First-principles data

Task: estimate the PBEsol result for TiTaAl2 (I4/mmm) (remark: without LO-TO splitting).
Answer: ω_max(Γ) 321 cm-1

Task: estimate the PBEsol result for zinc-blende magnesium selenide (F-43m) (remark: without LO-TO splitting).
Answer: ω_max(Γ) 270 cm-1

Task: estimate the PBE result for alpha-Ti (P63/mmc) (-0.8% biaxial strain in the (0001) plane) (remark: without LO-TO splitting).
Answer: ω_max(Γ) 175 cm-1

Task: estimate the PBEsol result for hexagonal InGaO3 (P63/mmc) (-1.6% uniaxial strain along [0001]).
Answer: lowest ω_opt(Γ) (< 0 if imaginary) 83.46 cm-1, average lattice thermal conductivity at 300 K 20.15 W/m-K, phonon thermal conductivity κph in the plane normal to c at 300 K 20.30 W/m-K, phonon thermal conductivity along the c-axis at 300 K 19.85 W/m-K and orientation-averaged phonon thermal conductivity at 300 K for isotopically pure material 20.22 W/m-K

In experiments on unstrained BP (zinc blende, F-43m), the bulk modulus is 173 GPa (elastic measurements).
Task: estimate the PBEsol result for zinc-blende boron phosphide (F-43m) (+1.2% uniaxial strain along [111]).
Answer: compression modulus 163 GPa

When MgH2O2 (P-3m1) is measured, the C13 is 12 GPa (brucite, trigonal, single crystal, 300 K, Brillouin scattering), the C33 is 46.3 GPa (brucite, trigonal, single crystal, 300 K, Brillouin scattering) and the C44 is 21.7 GPa (brucite, trigonal, single crystal, 300 K, Brillouin scattering).
Task: estimate the PBE+D3(BJ) result for brucite MgH2O2 (P-3m1).
Answer: C13 14.15 GPa, C33 77.73 GPa, C44 29.17 GPa and VRH Poisson's ratio 0.199

Task: estimate the PBEsol result for alpha-tungsten carbide (+2.4% uniaxial strain along [0001]).
Answer: strain averaged over the two transverse directions -0.426 %

Experimentally, MgAl2O4 (Fd-3m) has a shear modulus of 106 GPa (294 K, impulse excitation of vibration), a Young's modulus of 238 GPa (ceramic), a C11 of 279 GPa (cubic, single crystal), a C12 of 159.79 GPa (spinel, single crystal, 298 K, adiabatic, synthetic crystal, Brillouin scattering), a C44 of 157.58 GPa (spinel, single crystal, 298 K) and a Poisson's ratio of 0.28 (300 K, isotropic aggregate average, from elastic constants).
Task: estimate the rigid-ion Morse (force field) result for magnesium aluminate spinel (Fd-3m).
Answer: GH 80.00 GPa, E_VRH 213.0 GPa, C11 268.1 GPa, C12 181.7 GPa, C44 120.8 GPa and VRH Poisson's ratio 0.331

Task: estimate the PET-OMAD-S (machine-learned potential) result for ordered Sn0.25Si0.75 (P-4m2).
Answer: GH 35.34 GPa, E_VRH 90.98 GPa, C11 127.2 GPa, C12 34.51 GPa, C13 53.36 GPa and C33 104.6 GPa

Experimentally, Li2AuSn (F-43m) has a volume of 16.68 Å³/atom (diffraction).
Task: estimate the r²SCAN result for Li2AuSn (F-43m).
Answer: V/N 17 Å³/atom

In experiments on unstrained LaH2 (Fm-3m), the resistivity is 30 μΩ cm (295 K).
Q: What does r²SCAN give for fluorite-type LaH2 (Fm-3m) (-1.5% biaxial strain in the (001) plane, other dimensions held)?
A: The phonon contribution to the basal-plane electrical resistivity at 300 K is 19.79 uOhm cm, the phonon-limited electrical resistivity ρc at 300 K is 20.78 uOhm cm, the λ is 0.252 and the electronic mean free path at T = 300 K is 8.553 nm.

Task: estimate the PBE result for Ca4S3O (Pm-3m).
Answer: mean clamped-ion dielectric constant 4.872, directionally averaged long-wavelength refractive index 2.207 and refractive index difference ne − no 0.000

When TlBiS2 (R-3m) is measured, the band gap is 0.4 eV.
Task: estimate the PBEsol result for TlBiS2 (R-3m).
Answer: computed direct gap Eg,dir 0.166 eV

When MgTe (P63mc) is measured, the volume is 32.42 Å³/atom (diffraction).
Q: What does PBEsol+D3(BJ) give for NaCl-type magnesium telluride?
A: The V/N is 25 Å³/atom.

Experimentally, LiF (Fm-3m) at ambient pressure has a band gap of 14.2 eV.
Q: What does PBEsol give for lithium fluoride (LiF) (at 15 GPa)?
A: The computed band gap is 10.5 eV.

Task: estimate the PBEsol result for cooperite (platinum(II) sulfide) (at 5 GPa).
Answer: C33 369.4 GPa, C44 24.23 GPa, VRH Poisson's ratio 0.417, vL (polycrystal) 4.461 km s⁻¹, aggregate shear-wave velocity VS 1.680 km s⁻¹ and Debye temperature from elastic constants 218.0 K